Calculated properties

HSE06 run on C₂₄H₂₀O₁₀S₂ (P1̄, No. 2) finished: calculated band gap = 3.22 eV
GW (G0W0 from r2SCAN) run on tritin tetroxide (P2₁/c, No. 14) finished: calculated band gap = 3.06 eV [measured: Sn3O4 (P21/c): band gap = 2.46 eV (powder, nanostructure, UV-vis diffuse reflectance)]
HSE06 run on KLiMnN2 (C2/m) finished: calculated band gap = 0.00 eV
HSE06 run on Ca₅CuO₆ (C2/m, No. 12) finished: calculated band gap = 3.01 eV
HSE06 run on CaAc₂H₈ (Immm, No. 71) finished: calculated band gap = 2.39 eV
HSE06 run on RbLaMgCl6 (P-31c) finished: calculated band gap = 6.54 eV
HSE06 run on Cm₂O₃ (P3̄m1, No. 164) finished: calculated band gap = 4.31 eV
HSE06 run on C₁₄H₉Cl₂NO (P2₁, No. 4) finished: calculated band gap = 4.58 eV
HSE06 run on Li₃Mg₂USe₆ (C2/m, No. 12) finished: calculated band gap = 2.11 eV
HSE06 run on VP₄O₁₂ (Pbcn, No. 60) finished: calculated band gap = 2.94 eV
HSE06 run on BaCuNpSe3 (P21/m) finished: calculated band gap = 0.99 eV
GW (G0W0 from HSE06) run on wurtzite indium arsenide (P6₃mc, No. 186) finished: calculated band gap = 0.59 eV [measured: InAs (wurtzite, P63mc): band gap = 0.48 eV (nanostructure, 10 K, polarized photocurrent spectroscopy)]
HSE06 run on LiMnPuO₆ (P3̄1c, No. 163) finished: calculated band gap = 2.55 eV
r2SCAN run on Ti₂Pd₂InSb (I4̄2d, No. 122) finished: calculated band gap = 0.55 eV
HSE06 run on In2PaBr4Cl2 (C2/m) finished: calculated band gap = 2.95 eV
r2SCAN run on CaPaNb2O8 (I-4) finished: calculated band gap = 0.49 eV
r2SCAN run on Eu₃Sc₂Sb₃O₁₄ (Cm, No. 8) finished: calculated band gap = 0.00 eV
GW (G0W0 from r2SCAN) run on corundum-type indium oxide finished: calculated band gap = 2.99 eV [measured: optical gap = 3.7 eV (corundum (α))]
HSE06 run on Fe(BC4N4)2·2H2O (I-42d) finished: calculated band gap = 3.51 eV
HSE06 run on Fr₂NaSb (P6₃/mmc, No. 194) finished: calculated band gap = 0.68 eV
r2SCAN run on Y₂VCoSi₂C (Cm, No. 8) finished: calculated band gap = 0.00 eV
HSE06 run on La2US5 (Pnma) finished: calculated band gap = 1.63 eV
r2SCAN run on TiMoAl₆ (P4/mmm, No. 123) finished: calculated band gap = 0.00 eV
r2SCAN+rVV10 run on BaCe₄S₈ (C2/m, No. 12) finished: calculated band gap = 0.00 eV